Relaxed structures from a DFT study of interstitial Fe in GeO2 (P42/mnm)

They can include metastable forms and reference structures, such as a clean host or a free molecule. Learned potentials proposed many of the starting structures, and made any amorphous part.

A periodic cell (FeGe32O64, charge +2), relaxed in r2SCAN with forces of up to 0.11 eV/Å left:
97
Lattice="0 8.8233 -5.7402 8.8233 0 -5.7402 -8.8233 0 -5.7402" pbc="T T T"
O 0.978 8.055 -15.889
O -1.282 7.469 -14.374
O 1.303 5.803 -14.346
O 0.868 3.646 -12.928
O -0.882 5.277 -12.916
Ge -2.171 6.628 -12.92
Ge 2.213 6.636 -12.911
O -3.508 8.006 -12.943
O 0.891 8.007 -12.921
O 5.286 7.989 -12.923
O 1.231 1.568 -11.481
O -1.321 3.049 -11.481
O 3.092 3.11 -11.48
Ge -4.382 4.407 -11.481
Ge -0.02 4.451 -11.481
Ge 4.427 4.454 -11.481
O -3.077 5.807 -11.481
O 1.331 5.801 -11.48
O 5.738 5.798 -11.481
O -5.618 7.243 -11.481
O -1.336 7.502 -11.481
O 3.089 7.473 -11.481
O 5.305 3.59 -10.054
Ge 2.213 6.636 -10.05
O -0.894 0.851 -10.018
Ge -2.229 2.228 -10.044
Ge 2.191 2.361 -10.021
O -3.517 3.58 -10.047
O 0.866 3.644 -10.034
O -5.271 5.203 -10.031
O -0.882 5.277 -10.046
O 3.545 5.274 -10.034
Ge -6.593 6.489 -10.028
Ge -2.171 6.628 -10.042
Ge 6.601 6.618 -10.032
O -3.508 8.006 -10.018
O 0.892 8.007 -10.04
O 5.286 7.989 -10.039
Ge 0.035 0.034 -8.602
Ge 4.389 0.003 -8.599
O -3.113 1.387 -8.59
O 1.346 1.398 -8.631
O 5.711 1.387 -8.631
O -5.709 3.059 -8.62
O -1.33 3.062 -8.626
O 3.113 3.06 -8.602
Ge -4.375 4.417 -8.6
Ge -0.025 4.437 -8.6
Ge 4.448 4.417 -8.621
Ge 8.798 4.437 -8.622
O -3.073 5.796 -8.625
O 1.305 5.801 -8.616
O 5.751 5.796 -8.597
O -5.749 7.459 -8.636
O -1.283 7.469 -8.588
O 3.074 7.459 -8.585
O 3.531 0.85 -7.179
O -0.863 0.866 -7.183
Ge -2.177 2.239 -7.192
Ge 2.21 2.222 -7.17
Ge 6.594 2.228 -7.177
Ge -6.633 2.362 -7.201
O -3.518 3.59 -7.166
O 0.876 3.582 -7.187
O 5.306 3.58 -7.174
O 3.552 5.203 -7.191
O -5.28 5.273 -7.188
O -0.888 5.262 -7.169
Ge 2.23 6.489 -7.194
Ge -2.222 6.617 -7.189
O -5.359 0.831 -7.1
O 0.978 8.056 -7.073
Fe -6.568 0.019 -5.741
Ge -4.179 0.024 -5.74
Ge 0.01 0.03 -5.74
Ge 4.413 0.003 -5.74
Ge 8.613 0.016 -5.74
O -3.036 1.411 -5.741
O 1.333 1.383 -5.74
O 5.757 1.355 -5.74
O -1.317 3.057 -5.741
O 3.092 3.054 -5.741
Ge -0.011 4.4 -5.741
O 1.313 5.747 -5.741
O -1.359 7.446 -5.74
O -5.356 0.831 -4.383
O 3.53 0.849 -4.303
O -0.863 0.865 -4.298
Ge -2.177 2.239 -4.29
Ge 2.209 2.222 -4.312
O 0.876 3.583 -4.295
O -0.889 5.261 -4.313
Ge 0.035 0.033 -2.879
Ge 4.389 0.003 -2.882
O 1.345 1.399 -2.851
O -1.329 3.062 -2.856
O -0.895 0.851 -1.463

A periodic cell (FeGe32O64, charge +2, atomic moments summing to 2 μB), relaxed in r2SCAN with forces of up to 0.13 eV/Å left:
97
Lattice="0 8.8233 -5.7402 8.8233 0 -5.7402 -8.8233 0 -5.7402" pbc="T T T"
O 0.916 7.997 -15.834
O -1.312 7.458 -14.359
O 1.306 5.771 -14.329
Ge 4.391 8.818 -14.331
O 0.857 3.625 -12.919
O -0.887 5.266 -12.908
Ge -2.184 6.612 -12.909
Ge 2.208 6.623 -12.902
O -3.521 7.986 -12.932
O 0.878 7.986 -12.911
O 5.274 7.97 -12.915
O 1.233 1.562 -11.475
O -1.33 3.04 -11.474
O 3.087 3.094 -11.474
Ge -4.393 4.39 -11.474
Ge -0.025 4.438 -11.474
Ge 4.423 4.438 -11.475
O -3.087 5.788 -11.474
O 1.329 5.782 -11.474
O 5.735 5.775 -11.474
O -5.647 7.263 -11.473
O -1.349 7.489 -11.474
O 3.08 7.463 -11.474
Ge 4.406 8.815 -11.473
Ge 8.59 8.807 -11.474
O -0.896 0.841 -10.015
Ge -2.233 2.215 -10.04
Ge 2.192 2.354 -10.006
O -3.53 3.562 -10.042
O 0.857 3.624 -10.029
O 5.294 3.57 -10.045
O -5.274 5.202 -10.028
O -0.886 5.266 -10.04
O 3.542 5.261 -10.028
Ge -6.608 6.472 -10.008
Ge -2.184 6.611 -10.039
Ge 2.208 6.623 -10.046
Ge 6.589 6.599 -10.021
O -3.52 7.986 -10.015
O 0.878 7.986 -10.037
O 5.274 7.97 -10.032
Ge 0.018 0.009 -8.592
O -3.104 1.368 -8.589
O 1.343 1.376 -8.628
O 5.72 1.368 -8.619
O -5.722 3.056 -8.621
O -1.337 3.053 -8.62
O 3.101 3.057 -8.588
O 7.486 3.053 -8.588
Ge -4.383 4.404 -8.595
Ge -0.032 4.421 -8.595
Ge 4.44 4.405 -8.613
Ge 8.791 4.421 -8.613
O -3.079 5.773 -8.62
O 1.307 5.77 -8.62
O 5.744 5.774 -8.588
O -5.759 7.45 -8.629
O -1.312 7.458 -8.589
O 3.063 7.45 -8.579
Ge 4.391 8.818 -8.616
O 3.53 0.84 -7.171
O -0.866 0.856 -7.175
Ge -2.181 2.227 -7.186
Ge 2.2 2.204 -7.162
Ge 6.591 2.215 -7.168
Ge -6.632 2.354 -7.203
O -3.529 3.57 -7.163
O 0.865 3.565 -7.179
O 5.294 3.561 -7.167
O 3.55 5.202 -7.18
O -5.282 5.261 -7.18
O -0.887 5.255 -7.164
Ge 2.215 6.473 -7.2
Ge -2.235 6.598 -7.186
O -5.332 0.832 -7.116
O 0.913 7.997 -7.115
Fe -6.616 0.002 -5.734
Ge -4.184 0.02 -5.733
Ge 0.002 0.011 -5.734
O 5.755 1.337 -5.734
O -3.035 1.398 -5.734
O 1.328 1.363 -5.734
O 3.078 3.044 -5.734
O -1.328 3.051 -5.734
Ge -0.017 4.388 -5.734
O 1.318 5.731 -5.734
O -1.382 7.428 -5.734
O -5.329 0.833 -4.35
O 3.529 0.84 -4.297
O -0.867 0.856 -4.293
Ge -2.182 2.227 -4.282
Ge 2.199 2.204 -4.306
O 0.865 3.565 -4.288
O -0.887 5.255 -4.304
Ge 0.017 0.009 -2.877
O 1.343 1.376 -2.84
O -0.896 0.841 -1.453

A periodic cell (FeGe32O64, charge +2, atomic moments summing to 3.9 μB), relaxed in r2SCAN with forces of up to 0.16 eV/Å left:
97
Lattice="0 8.8233 -5.7402 8.8233 0 -5.7402 -8.8233 0 -5.7402" pbc="T T T"
O 0.912 8.005 -15.839
O -1.298 7.469 -14.364
O 1.32 5.784 -14.332
O 0.876 3.64 -12.926
O -0.87 5.277 -12.914
Ge -2.167 6.623 -12.916
Ge 2.225 6.637 -12.909
O -3.496 8.001 -12.94
O 0.897 8.001 -12.919
O 5.289 7.984 -12.922
O 1.234 1.57 -11.48
O -1.31 3.053 -11.481
O 3.099 3.101 -11.481
Ge -4.376 4.402 -11.481
Ge 4.439 4.45 -11.481
Ge -0.008 4.451 -11.481
O -3.07 5.8 -11.481
O 1.345 5.798 -11.481
O 5.749 5.787 -11.481
O -5.604 7.228 -11.481
O -1.329 7.501 -11.481
O 3.098 7.476 -11.481
Ge 8.605 8.816 -11.481
O 5.311 3.581 -10.053
Ge 2.225 6.638 -10.053
O -0.885 0.853 -10.022
Ge -2.212 2.229 -10.048
Ge 2.207 2.372 -10.007
O -3.51 3.575 -10.048
O 0.876 3.64 -10.036
O -5.261 5.205 -10.031
O -0.87 5.277 -10.047
O 3.556 5.271 -10.036
Ge -6.594 6.473 -10.011
Ge -2.167 6.623 -10.046
Ge 6.604 6.611 -10.028
O -3.496 8.002 -10.021
O 0.897 8.001 -10.043
O 5.288 7.983 -10.039
Ge 0.031 0.018 -8.602
Ge 4.414 0.013 -8.597
O -3.077 1.383 -8.6
O 1.362 1.388 -8.637
O 5.746 1.383 -8.621
O -5.707 3.073 -8.63
O -1.316 3.067 -8.627
O 3.116 3.074 -8.591
Ge -4.365 4.415 -8.601
Ge -0.016 4.434 -8.602
Ge 4.459 4.415 -8.621
Ge 8.808 4.434 -8.619
O -3.065 5.787 -8.626
O 1.321 5.784 -8.63
O 5.758 5.787 -8.595
O -5.746 7.464 -8.642
O -1.298 7.469 -8.598
O 3.078 7.464 -8.58
O -0.846 0.868 -7.183
O 3.546 0.852 -7.177
Ge -2.158 2.243 -7.196
Ge 2.218 2.217 -7.168
Ge 6.611 2.229 -7.173
Ge -6.616 2.372 -7.214
O -3.513 3.581 -7.169
O 0.885 3.581 -7.186
O 5.313 3.575 -7.174
O 3.562 5.205 -7.19
O -5.267 5.271 -7.186
O -0.871 5.269 -7.17
Ge 2.23 6.472 -7.21
Ge -2.219 6.611 -7.193
O -5.275 0.876 -7.149
O 0.911 8.005 -7.122
Fe -6.541 0.009 -5.741
Ge -4.14 0.047 -5.741
Ge 0.02 0.024 -5.741
Ge 4.423 0.006 -5.741
O -3.002 1.419 -5.741
O 1.344 1.378 -5.74
O 5.769 1.353 -5.74
O -1.306 3.066 -5.741
O 3.098 3.054 -5.741
Ge -0.001 4.4 -5.741
O 1.33 5.747 -5.74
O -1.372 7.44 -5.741
O -5.274 0.876 -4.333
O -0.846 0.868 -4.298
O 3.546 0.852 -4.304
Ge -2.158 2.243 -4.286
Ge 2.218 2.217 -4.313
O 0.885 3.581 -4.295
O -0.871 5.269 -4.311
Ge 0.031 0.018 -2.879
Ge 4.413 0.013 -2.884
O -1.316 3.067 -2.854
O 1.362 1.388 -2.845
O -0.885 0.853 -1.459

A periodic cell (FeGe32O64, charge +4, atomic moments summing to 2 μB), relaxed in r2SCAN with forces of up to 0.12 eV/Å left:
97
Lattice="0 8.8233 -5.7402 8.8233 0 -5.7402 -8.8233 0 -5.7402" pbc="T T T"
O 1.009 8.086 -15.946
O -1.274 7.457 -14.381
O 1.289 5.791 -14.337
Ge 4.404 8.778 -14.311
O -3.498 7.975 -12.957
O 0.839 3.628 -12.917
O -0.883 5.259 -12.915
Ge -2.153 6.598 -12.915
Ge 2.195 6.626 -12.899
O 0.879 8.003 -12.923
O 5.286 7.96 -12.906
O 1.219 1.512 -11.475
O -1.338 3.03 -11.474
O 3.061 3.083 -11.474
Ge -4.375 4.384 -11.474
Ge -0.043 4.445 -11.474
Ge 4.415 4.45 -11.474
O -3.079 5.797 -11.474
O 1.312 5.791 -11.474
O 5.736 5.772 -11.474
O -5.634 7.315 -11.473
O -1.347 7.499 -11.474
O 3.071 7.462 -11.474
Ge -4.069 8.802 -11.475
Ge 4.4 8.805 -11.474
O 5.285 3.573 -10.056
O -0.919 0.852 -9.993
Ge -2.263 2.229 -10.033
Ge 2.165 2.393 -9.999
O -3.534 3.568 -10.034
O 0.839 3.628 -10.031
O -5.255 5.199 -10.03
O -0.883 5.26 -10.034
O 3.527 5.259 -10.026
Ge -6.582 6.433 -9.998
Ge -2.152 6.599 -10.033
Ge 2.195 6.626 -10.049
Ge 6.593 6.579 -10.023
O -3.497 7.975 -9.992
O 0.879 8.003 -10.025
O 5.286 7.959 -10.041
Ge 0.003 0.048 -8.571
O -3.143 1.369 -8.567
O 1.347 1.381 -8.638
O 5.681 1.369 -8.641
O -5.705 3.035 -8.611
O 3.118 3.035 -8.598
O -1.347 3.051 -8.62
O 7.476 3.052 -8.588
Ge -4.375 4.407 -8.584
Ge -0.04 4.419 -8.584
Ge 4.448 4.407 -8.624
Ge 8.784 4.419 -8.624
O -3.068 5.775 -8.62
O 1.289 5.791 -8.611
O 5.755 5.774 -8.588
O -5.764 7.446 -8.638
O 3.059 7.447 -8.57
O -1.274 7.458 -8.567
Ge 4.404 8.779 -8.639
O 3.529 0.823 -7.182
O -0.879 0.866 -7.166
Ge -2.187 2.246 -7.185
Ge 2.212 2.2 -7.159
Ge 6.56 2.229 -7.175
Ge -6.658 2.393 -7.21
O -3.538 3.574 -7.152
O 0.881 3.567 -7.182
O 5.289 3.568 -7.174
O 3.569 5.199 -7.177
O -5.297 5.258 -7.182
O -0.877 5.252 -7.153
Ge 2.243 6.433 -7.21
Ge -2.23 6.58 -7.185
O -5.425 0.74 -7.001
O 1.009 8.088 -6.999
Fe -6.62 0.002 -5.733
Ge 0.008 0.02 -5.734
Ge 8.477 0.022 -5.734
O 5.755 1.328 -5.734
O -3.052 1.42 -5.734
O 1.335 1.364 -5.734
O 3.095 3.036 -5.734
O -1.329 3.053 -5.734
Ge -0.008 4.375 -5.734
O 1.347 5.744 -5.734
O -1.365 7.405 -5.734
O -5.424 0.739 -4.467
O 3.528 0.824 -4.286
O -0.879 0.867 -4.303
Ge -2.187 2.246 -4.282
Ge 2.212 2.2 -4.31
O 0.881 3.568 -4.286
O -0.877 5.252 -4.315
Ge 0.003 0.049 -2.899
O 1.347 1.381 -2.831
O -0.918 0.852 -1.476

A periodic cell (FeGe32O64, charge +4, atomic moments summing to 3.9 μB), relaxed in r2SCAN with forces of up to 0.28 eV/Å left:
97
Lattice="0 8.8233 -5.7402 8.8233 0 -5.7402 -8.8233 0 -5.7402" pbc="T T T"
O 0.943 8.049 -15.899
O -1.289 7.453 -14.374
O 1.282 5.774 -14.313
Ge 4.402 8.798 -14.316
O 0.847 3.602 -12.908
O -0.883 5.251 -12.91
Ge -2.155 6.6 -12.912
Ge 2.198 6.625 -12.892
O -3.503 7.975 -12.949
O 0.881 7.998 -12.918
O 5.279 7.959 -12.911
O 1.235 1.47 -11.474
O -1.336 3.029 -11.474
O 3.067 3.06 -11.474
Ge -4.381 4.393 -11.474
Ge -0.037 4.436 -11.475
Ge 4.421 4.444 -11.474
O -3.08 5.799 -11.474
O 1.316 5.781 -11.474
O 5.728 5.769 -11.474
O -5.651 7.357 -11.474
O -1.346 7.498 -11.474
O 3.077 7.459 -11.474
Ge 4.402 8.805 -11.474
Ge 8.453 8.815 -11.475
Ge 2.198 6.625 -10.057
O -0.912 0.851 -9.999
Ge -2.261 2.228 -10.037
Ge 2.203 2.398 -9.97
O -3.534 3.576 -10.039
O 0.847 3.602 -10.041
O 5.286 3.573 -10.049
O -5.264 5.225 -10.039
O -0.883 5.252 -10.039
O 3.525 5.25 -10.027
Ge -6.62 6.429 -9.971
Ge -2.155 6.599 -10.036
Ge 6.581 6.575 -10.017
O -3.503 7.975 -9.999
O 0.881 7.998 -10.03
O 5.278 7.959 -10.036
Ge 0.005 0.03 -8.576
O -3.127 1.374 -8.575
O 1.359 1.376 -8.64
O 5.697 1.374 -8.633
O -5.697 3.053 -8.636
O -1.342 3.052 -8.626
O 3.126 3.053 -8.573
O 7.481 3.052 -8.582
Ge -4.374 4.417 -8.591
Ge -0.041 4.409 -8.593
Ge 4.45 4.418 -8.616
Ge 8.782 4.408 -8.616
O -3.074 5.774 -8.626
O 1.282 5.774 -8.636
O 5.749 5.774 -8.582
O -5.776 7.45 -8.64
O -1.289 7.453 -8.574
O 3.047 7.45 -8.568
Ge 4.402 8.798 -8.631
O 3.527 0.829 -7.178
O -0.871 0.867 -7.171
Ge 2.209 2.201 -7.152
Ge 6.562 2.227 -7.17
Ge -2.174 2.25 -7.191
Ge -6.62 2.397 -7.238
O -3.538 3.573 -7.159
O 0.883 3.576 -7.181
O 5.29 3.575 -7.169
O 3.56 5.225 -7.169
O -5.299 5.25 -7.181
O -0.878 5.253 -7.16
Ge 2.204 6.429 -7.237
Ge -2.242 6.575 -7.191
O -5.359 0.779 -7.049
O 0.942 8.049 -7.049
Fe -6.62 0.002 -5.734
Ge -4.046 0.012 -5.734
Ge 0.006 0.02 -5.734
O 5.753 1.329 -5.733
O -3.029 1.437 -5.734
O 1.331 1.367 -5.734
O 3.091 3.045 -5.734
O -1.32 3.057 -5.734
Ge -0.014 4.381 -5.734
O 1.34 5.766 -5.734
O -1.388 7.389 -5.734
O -5.358 0.778 -4.419
O 3.527 0.828 -4.29
O -0.871 0.867 -4.297
Ge -2.174 2.25 -4.278
Ge 2.209 2.202 -4.316
O 0.883 3.576 -4.287
O -0.878 5.252 -4.309
Ge 0.005 0.029 -2.892
O 1.359 1.376 -2.828
O -0.913 0.852 -1.469

A periodic cell (FeGe32O64, atomic moments summing to 2 μB), relaxed in r2SCAN with forces of up to 0.29 eV/Å left:
97
Lattice="0 8.8233 -5.7402 8.8233 0 -5.7402 -8.8233 0 -5.7402" pbc="T T T"
O 0.887 7.858 -15.639
O 1.36 5.739 -14.322
O -1.353 7.456 -14.341
Ge 0.014 8.8 -14.311
O 0.913 3.717 -12.976
O -0.884 5.272 -12.914
Ge -2.198 6.603 -12.909
Ge 2.217 6.609 -12.895
O 0.87 7.948 -12.877
O -3.535 7.959 -12.918
O 5.306 7.959 -12.893
O 0.992 1.734 -11.825
O -1.347 3.055 -11.492
Ge 0.004 4.41 -11.5
O -3.066 5.754 -11.479
O 1.35 5.766 -11.463
O 5.75 5.753 -11.474
O 7.452 7.425 -11.46
O -1.335 7.463 -11.479
O 3.09 7.462 -11.467
Ge -4.253 8.81 -11.46
Ge 0.004 8.816 -11.471
Ge 4.413 8.819 -11.466
O -5.746 7.461 -11.447
O -0.861 5.248 -10.053
O -0.915 0.837 -9.99
Ge -2.215 2.212 -10.035
Ge 2.136 2.252 -10.038
O -3.53 3.56 -10.049
O 0.845 3.588 -10.041
O 5.293 3.561 -10.038
O -5.248 5.251 -10.043
O 3.56 5.27 -10.035
Ge -6.603 6.534 -9.993
Ge -2.164 6.588 -10.043
Ge 2.215 6.615 -10.039
Ge 6.583 6.598 -10.019
O -3.476 7.92 -10.026
O 0.878 7.965 -10.05
O 5.271 7.972 -10.024
O -5.712 3.073 -8.659
Ge -4.433 0.014 -8.593
O -3.092 1.367 -8.59
O 5.74 1.369 -8.619
O 3.066 3.045 -8.613
O -1.335 3.061 -8.606
Ge -4.376 4.413 -8.602
Ge 0.002 4.414 -8.603
Ge 4.399 4.395 -8.612
Ge 8.804 4.442 -8.626
O -3.051 5.742 -8.607
O 1.354 5.744 -8.617
O 5.741 5.748 -8.594
O -5.708 7.433 -8.583
O -1.31 7.43 -8.607
O 3.077 7.466 -8.595
Ge -4.37 8.783 -8.586
Ge 0.025 8.821 -8.622
O 1.294 1.363 -8.519
O -0.884 0.829 -7.157
O 3.565 0.84 -7.166
Ge -2.182 2.211 -7.175
Ge 2.213 2.193 -7.165
Ge 6.597 2.208 -7.18
Ge -6.601 2.348 -7.24
O 5.265 3.548 -7.177
O -3.529 3.552 -7.17
O 0.875 3.57 -7.17
O -5.258 5.26 -7.176
O -0.858 5.262 -7.168
O 3.548 5.262 -7.167
Ge -2.204 6.593 -7.18
Ge 2.194 6.588 -7.18
O 0.871 7.942 -7.221
O -5.287 0.855 -7.121
Ge 8.597 0.013 -5.762
O 5.756 1.347 -5.729
O -3.025 1.362 -5.735
O 1.338 1.351 -5.736
O -5.736 3.094 -5.746
O -1.326 3.062 -5.735
O 3.078 3.057 -5.742
Ge -4.402 4.408 -5.734
Ge 0.008 4.408 -5.741
Ge 4.424 4.405 -5.743
O 1.349 5.756 -5.73
Fe -6.906 0.3 -5.407
O -5.16 0.78 -4.294
O -0.861 0.846 -4.301
O 3.546 0.854 -4.3
Ge -2.185 2.216 -4.292
Ge 2.196 2.203 -4.326
O 0.87 3.574 -4.309
O -0.874 5.269 -4.311
O 1.348 1.379 -2.902
O -1.326 3.059 -2.859
O -1.004 0.768 -1.505

A periodic cell (FeGe32O64, charge +1, atomic moments summing to 1 μB), relaxed in r2SCAN with forces of up to 0.37 eV/Å left:
97
Lattice="0 8.8233 -5.7402 8.8233 0 -5.7402 -8.8233 0 -5.7402" pbc="T T T"
O 0.931 7.894 -15.669
O 1.347 5.729 -14.308
O -1.33 7.463 -14.342
Ge 0.036 8.817 -14.325
Ge 4.392 8.819 -14.34
O 0.869 3.638 -12.927
O -0.888 5.267 -12.905
Ge -2.193 6.62 -12.904
Ge 2.223 6.616 -12.9
O -3.537 7.988 -12.915
O 0.887 7.979 -12.894
O 5.289 7.983 -12.913
O 1.254 1.714 -11.468
O -1.33 3.04 -11.475
Ge -4.398 4.393 -11.474
Ge -0.016 4.432 -11.474
O -3.09 5.784 -11.475
O 1.344 5.775 -11.476
O 5.753 5.779 -11.475
O -5.722 7.349 -11.472
O -1.346 7.484 -11.476
O 3.095 7.46 -11.474
Fe -6.953 8.805 -11.466
Ge 4.411 8.819 -11.473
Ge 8.538 8.821 -11.486
Ge 2.221 6.615 -10.05
O 0.885 7.976 -10.061
O -0.913 0.832 -9.991
Ge -2.228 2.214 -10.033
Ge 2.221 2.359 -10.022
O -3.531 3.562 -10.041
O 0.869 3.639 -10.021
O 5.317 3.579 -10.036
O -5.267 5.218 -10.032
O -0.888 5.268 -10.045
O 3.566 5.266 -10.035
Ge -6.609 6.498 -9.991
Ge -2.195 6.618 -10.046
Ge 6.594 6.604 -10.012
O -3.534 7.984 -10.032
O 5.287 7.982 -10.032
O -3.113 1.372 -8.582
O 1.348 1.391 -8.63
O 5.719 1.371 -8.622
O -5.713 3.055 -8.618
O -1.333 3.052 -8.616
O 3.107 3.063 -8.584
O 7.491 3.056 -8.594
Ge -4.381 4.408 -8.594
Ge -0.021 4.424 -8.601
Ge 4.44 4.414 -8.612
Ge 8.801 4.425 -8.609
O 1.352 5.721 -8.643
O -3.08 5.771 -8.624
O 5.745 5.775 -8.584
O -5.712 7.427 -8.599
O 3.102 7.43 -8.606
O -1.339 7.465 -8.612
Ge 0.032 8.812 -8.633
Ge 4.386 8.816 -8.605
O 0.896 7.871 -7.293
O 3.536 0.845 -7.17
O -0.859 0.851 -7.174
Ge -2.183 2.216 -7.181
Ge 2.199 2.203 -7.162
Ge 6.595 2.218 -7.176
Ge -6.608 2.358 -7.183
O -3.504 3.578 -7.17
O 0.865 3.562 -7.177
O 5.291 3.565 -7.166
O 3.556 5.223 -7.173
O -5.26 5.262 -7.173
O -0.875 5.263 -7.168
Ge 2.205 6.501 -7.216
Ge -2.229 6.601 -7.198
O -5.371 0.798 -7.101
Ge -4.278 0.024 -5.729
Ge 0.007 0.003 -5.737
O 5.757 1.346 -5.734
O -3.052 1.385 -5.735
O 1.332 1.361 -5.733
O 3.078 3.047 -5.732
O -5.67 3.112 -5.733
O -1.325 3.05 -5.734
Ge -4.372 4.44 -5.734
Ge -0.003 4.397 -5.734
O 1.335 5.731 -5.733
O -1.384 7.417 -5.735
O -5.338 0.817 -4.345
O 3.533 0.843 -4.295
O -0.86 0.851 -4.3
Ge -2.184 2.218 -4.287
Ge 2.197 2.201 -4.301
O 0.867 3.563 -4.29
O -0.877 5.263 -4.302
O 1.344 1.386 -2.837
O -0.914 0.838 -1.487

A periodic cell (FeGe32O64, charge +1, atomic moments summing to 2.9 μB), relaxed in r2SCAN with forces of up to 0.23 eV/Å left:
97
Lattice="0 8.8233 -5.7402 8.8233 0 -5.7402 -8.8233 0 -5.7402" pbc="T T T"
O 0.91 8.012 -15.84
O -1.311 7.474 -14.368
O 1.313 5.774 -14.331
O -3.495 8.002 -12.967
O 0.853 3.616 -12.922
O -0.87 5.284 -12.913
Ge -2.181 6.623 -12.921
Ge 2.22 6.643 -12.914
O 0.875 7.991 -12.919
O 5.267 7.986 -12.922
O 1.278 1.494 -11.481
O -1.326 3.066 -11.481
O 3.064 3.123 -11.481
Ge -4.395 4.41 -11.481
Ge -0.009 4.449 -11.48
Ge 4.417 4.446 -11.48
O -3.075 5.795 -11.481
O 1.345 5.792 -11.481
O 5.743 5.782 -11.481
O -5.658 7.095 -11.48
O -1.348 7.503 -11.481
O 3.076 7.489 -11.481
O 7.447 7.464 -11.481
Ge 8.675 8.819 -11.481
Ge -2.215 2.224 -10.054
O -0.878 0.862 -10.036
Ge 2.205 2.343 -10.004
O -3.527 3.568 -10.05
O 0.853 3.616 -10.039
O 5.286 3.57 -10.049
O -5.277 5.2 -10.023
O -0.871 5.285 -10.049
O 3.554 5.285 -10.037
Ge -6.63 6.475 -10.03
Ge -2.182 6.623 -10.041
Ge 2.219 6.643 -10.047
Ge 6.595 6.623 -10.035
O -3.495 8.004 -9.996
O 0.875 7.99 -10.043
O 5.266 7.986 -10.04
Ge 0.025 0.017 -8.614
Ge 4.386 0.032 -8.592
O -3.062 1.375 -8.615
O 1.332 1.395 -8.617
O 5.762 1.375 -8.606
O -5.765 3.12 -8.646
O -1.334 3.079 -8.633
O 3.057 3.121 -8.575
O 7.49 3.08 -8.589
Ge -4.386 4.413 -8.604
Ge -0.024 4.432 -8.603
Ge 4.438 4.414 -8.618
Ge 8.799 4.431 -8.619
O -3.072 5.781 -8.623
O 1.313 5.774 -8.629
O 5.752 5.781 -8.599
O -5.763 7.467 -8.644
O -1.311 7.474 -8.595
O 3.06 7.467 -8.577
O -5.261 0.995 -7.262
O -0.857 0.868 -7.186
O 3.536 0.873 -7.161
Ge -2.169 2.245 -7.206
Ge 2.194 2.225 -7.165
Ge 6.608 2.225 -7.168
Ge -6.619 2.342 -7.217
O -3.537 3.571 -7.172
O 0.844 3.569 -7.182
O 5.296 3.568 -7.172
O 3.547 5.201 -7.198
O -5.269 5.285 -7.184
O -0.896 5.27 -7.179
Ge 2.194 6.478 -7.191
Ge -2.229 6.623 -7.187
O 0.911 8.014 -7.121
Fe -6.292 0.017 -5.736
Ge -4.107 0.04 -5.742
Ge 0.007 0.021 -5.741
Ge 4.409 0.016 -5.741
O -2.993 1.42 -5.741
O 1.329 1.372 -5.74
O 5.763 1.353 -5.741
O -1.338 3.073 -5.741
O 3.067 3.07 -5.741
Ge -0.038 4.4 -5.74
O 1.266 5.714 -5.741
O -0.858 0.868 -4.296
O 3.536 0.873 -4.32
Ge -2.169 2.245 -4.275
Ge 2.195 2.225 -4.316
O 0.846 3.569 -4.299
O -0.896 5.271 -4.302
O -5.261 0.996 -4.217
Ge 0.025 0.018 -2.869
Ge 4.385 0.032 -2.889
O 1.331 1.395 -2.864
O -0.878 0.862 -1.446

A periodic cell (FeGe32O64, charge +3, atomic moments summing to 1 μB), relaxed in r2SCAN with forces of up to 0.18 eV/Å left:
97
Lattice="0 8.8233 -5.7402 8.8233 0 -5.7402 -8.8233 0 -5.7402" pbc="T T T"
O 0.979 8.082 -15.917
O -1.273 7.466 -14.381
O 1.297 5.808 -14.344
Ge 4.404 8.811 -14.329
O -3.49 8 -12.954
O 0.863 3.643 -12.925
O -0.879 5.272 -12.917
Ge -2.155 6.62 -12.92
Ge 2.208 6.638 -12.907
O 0.891 8.013 -12.925
O 5.291 7.983 -12.918
O 1.223 1.542 -11.483
O -1.324 3.045 -11.481
O 3.084 3.094 -11.48
Ge -4.376 4.405 -11.48
Ge -0.026 4.452 -11.481
Ge 4.425 4.457 -11.481
O -3.076 5.812 -11.481
O 1.324 5.803 -11.481
O 5.736 5.793 -11.481
O -5.622 7.314 -11.478
O -1.334 7.506 -11.481
O 3.086 7.473 -11.48
Ge 4.41 8.822 -11.48
O 5.302 3.594 -10.057
Ge 2.207 6.638 -10.054
O -0.91 0.857 -10.007
Ge -2.244 2.237 -10.042
Ge 2.185 2.384 -10.01
O -3.521 3.585 -10.045
O 0.862 3.643 -10.037
O -5.264 5.213 -10.036
O -0.879 5.273 -10.044
O 3.537 5.271 -10.033
Ge -6.586 6.475 -10.012
Ge -2.155 6.62 -10.041
Ge 6.598 6.604 -10.029
O -3.488 8 -10.007
O 0.891 8.013 -10.036
O 5.29 7.982 -10.042
Ge 0.021 0.045 -8.59
O -3.126 1.391 -8.581
O 1.353 1.394 -8.641
O 5.697 1.391 -8.641
O -5.697 3.049 -8.619
O -1.332 3.064 -8.628
O 3.127 3.05 -8.603
O 7.491 3.063 -8.594
Ge -4.372 4.421 -8.596
Ge -0.027 4.435 -8.597
Ge 4.452 4.421 -8.625
Ge 8.797 4.435 -8.625
O -3.068 5.793 -8.627
O 1.298 5.807 -8.617
O 5.756 5.793 -8.594
O -5.751 7.461 -8.64
O -1.272 7.466 -8.58
O 3.07 7.462 -8.58
Ge 4.402 8.813 -8.631
O 3.533 0.843 -7.185
O -0.866 0.874 -7.179
Ge 2.217 2.218 -7.168
Ge 6.579 2.236 -7.179
Ge -2.174 2.253 -7.192
Ge -6.637 2.382 -7.211
O -3.522 3.593 -7.164
O 0.887 3.586 -7.189
O 5.302 3.585 -7.176
O 3.561 5.213 -7.185
O -5.287 5.27 -7.188
O -0.879 5.262 -7.164
Ge 2.239 6.473 -7.209
Ge -2.225 6.603 -7.191
O -5.378 0.776 -7.045
O 0.98 8.084 -7.04
Fe -6.61 0.017 -5.741
Ge -4.107 0.013 -5.741
Ge 0.013 0.033 -5.741
Ge 8.534 0.022 -5.741
O -3.033 1.429 -5.741
O 1.338 1.383 -5.741
O 5.756 1.351 -5.74
O -1.312 3.064 -5.741
O 3.099 3.052 -5.741
Ge -0.001 4.399 -5.741
O 1.337 5.762 -5.742
O -1.366 7.427 -5.74
O -5.379 0.774 -4.44
O 3.532 0.842 -4.296
O -0.867 0.874 -4.304
Ge 2.216 2.218 -4.314
Ge -2.174 2.253 -4.291
O 0.888 3.586 -4.293
O -0.878 5.262 -4.317
Ge 0.02 0.047 -2.893
O 1.352 1.395 -2.842
O -0.912 0.856 -1.475
